| Compound | Symmetry | Case | Theory | Remark | Calculated smallest direct gap [eV] | lab value |
|---|---|---|---|---|---|---|
| (001) yttrium orthoniobate surface | P2/c | 7.9 Å film | AM05 | - | 3.565 | bulk YNbO4 (monoclinic fergusonite, C2/c): band gap = 4.56 eV (powder, 300 K, diffuse reflectance) |
| (100) CrCS surface | Pmn2₁ | 4.3 Å film | DFT (LDA) | doubtful: the cell's symmetry or starting geometry may have kept it from a lower structure | 0.493 | - |
| (112̄0) layered hexagonal aluminium nitride surface | P6₃/mmc | 8.3 Å film | DFT (LDA) | - | 2.087 | AlN (F-43m): smallest direct gap = 5.93 eV (film, spectroscopic ellipsometry) |
| (110) MgZnO₂ surface | P4/mmm | 8.5 Å film | PBE+D3 | - | 2.744 | MgZnO2 (alloy, P63mc): band gap = 4.5 eV (film) |